Calculated properties

[HSE06@PBE] BaCaMg4As4 (P2/m), -0.8% biaxial strain in the (001) plane: theoretical band gap = 1.71 eV
[PW91] Hf1 Se2 (Fm3̄m, #225): theoretical band gap = 0.00 eV [experiment: Hf1 Se2 (P-3m1): band gap = 1.1 eV]
[optB88-vdW] WReSe4 (P-6m2), at 1 GPa: theoretical band gap = 0.00 eV
[DFT-PBEsol] Al1 Ga1 (P4/mmm, #123), at a pressure of 4 GPa: theoretical band gap = 0.00 eV
[DFT-PBEsol] Al1 N3 Sc2 (P3̄m1, #164), -1.2% uniaxial strain parallel to [0001]: theoretical band gap = 0.28 eV
[DFT-HSE06] Se1 Te1 Zn2, two-dimensional (2D) nanosheet, in the Sn₂SeTe lattice (remark: doubtful: a control may not isolate what it is meant to, or may not be quite as described): theoretical band gap = 2.42 eV
[DFT-PBEsol] Ge9 Si1 (I4̄m2, #119), +1.2% equibiaxial strain in (001) (remark: doubtful: the gap is so narrow that the bands may be crossed or inverted): theoretical band gap = 0.04 eV
[DFT-r2SCAN] Bi1 La1 O6 Sc2 (P3̄m1, #164): theoretical band gap = 1.81 eV
[DFT-PBE] Al1 Ga4 P5 (Imm2, #44), -0.5% equibiaxial strain in (010): theoretical band gap = 1.60 eV
[DFT-PBE] TiTaVSi6 (P2), +3% uniaxial strain along [010]: theoretical band gap = 0.00 eV
[DFT-HSE06] cubic SrTiO₃: theoretical band gap = 3.24 eV [experiment: band gap = 3.22 eV]
[RPBE] As2 Ga3 P1 (P3m1, #156), shear strain of +1.5% between the [0001] and [11̄00] directions: theoretical band gap = 0.67 eV
[GW (G0W0@LDA)] Cu2O (Pn-3m), +2% uniaxial strain along [110]: theoretical band gap = 1.35 eV [experiment: unstrained Cu2O (Pn-3m): band gap = 2.2 eV (0 K)]
[DFT-PBEsol] S1 Se2 Te1 Zn4 (Cm, #8): theoretical band gap = 0.98 eV
[DFT (LDA)] Ta2O5 (Cm), +1.5% shear strain between [001] and [010]: theoretical band gap = 3.06 eV [experiment: unstrained Ta2O5 (phase not stated): band gap = 3.9 eV]
[DFT-PBEsol] Pt3In5Al (P3m1): theoretical band gap = 0.00 eV
[rev-vdW-DF2] Ge3 Se4 Sn1 (Pm, #6): theoretical band gap = 0.63 eV
[DFT (LDA)] Ge2 Sb2 Te5 (Cm, #8), +3% uniaxial strain parallel to [001] (remark: doubtful: the gap is so narrow that the bands may be crossed or inverted): theoretical band gap = 0.12 eV [experiment: unstrained Ge2 Sb2 Te5 (amorphous): optical gap = 0.7 eV (optical absorption)]
[GW (G0W0@PBE)] Ca1 F2 (Fm3̄m, #225), +0.5% uniaxial strain parallel to [001]: theoretical band gap = 10.38 eV [experiment: unstrained Ca1 F2 (Fm-3m): band gap = 12.0 eV (approximate value)]
[DFT-HSE06] Ga1 In1 Se1 Te1 (Ima2, #46), -3.6% equibiaxial strain in (001): theoretical band gap = 0.65 eV
[SCAN] Ca1 O6 Sr1 Zr2 (P4/mmm, #123): theoretical band gap = 3.88 eV
[HSE06@PBE] Li2 Nb1 O6 Ta1 (C2, #5): theoretical band gap = 5.78 eV
[DFT-r2SCAN] Hf2 Nb1 O8 V1 (I4̄, #82), in the AlHf₂NbO₈ lattice: theoretical band gap = 0.86 eV
[PBE0] Al2 Bi1 O6 Sc1 (R3, #146), -1.6% uniaxial strain parallel to [0001] (remark: doubtful: the step to a band edge, which was taken from another method's bands, may not hold here): theoretical band gap = 4.89 eV
[SCAN] La1 O3 Sc1 (P3m1, #156), at a pressure of 4.5 GPa: theoretical band gap = 4.06 eV [experiment: La1 O3 Sc1 (Pnma) at ambient pressure: band gap = 6.0 eV (onset of optical conductivity)]
[HSEsol] Ca1 O6 Pb1 Ti2 (P4/mmm, #123), at a pressure of 3 GPa: theoretical band gap = 3.25 eV
[DFT-PBE] CdPb2Se2Te (Imm2): theoretical band gap = 0.20 eV
[PBE+U] rutile ZnF₂: theoretical band gap = 3.54 eV [experiment: band gap = 7.0 eV]
[DFT-HSE06] O4 P1 Ta1 (Cmmm, #65), +3% strain along [010], no Poisson relaxation: theoretical band gap = 0.00 eV
[DFT (LDA)] Al1 Cr4 Cu1 S8 (F4̄3m, #216), +1% equibiaxial strain in (111): theoretical band gap = 0.00 eV
[DFT-PBE] rock-salt ZnO (Fm-3m), -1% biaxial strain in the (001) plane: theoretical band gap = 0.91 eV [experiment: unstrained ZnO (phase not stated): band gap = 3.2 eV (near room temperature)]
[HSE06@PBE] Al2 As2 Ga1 P1 (P3m1, #156): theoretical band gap = 1.93 eV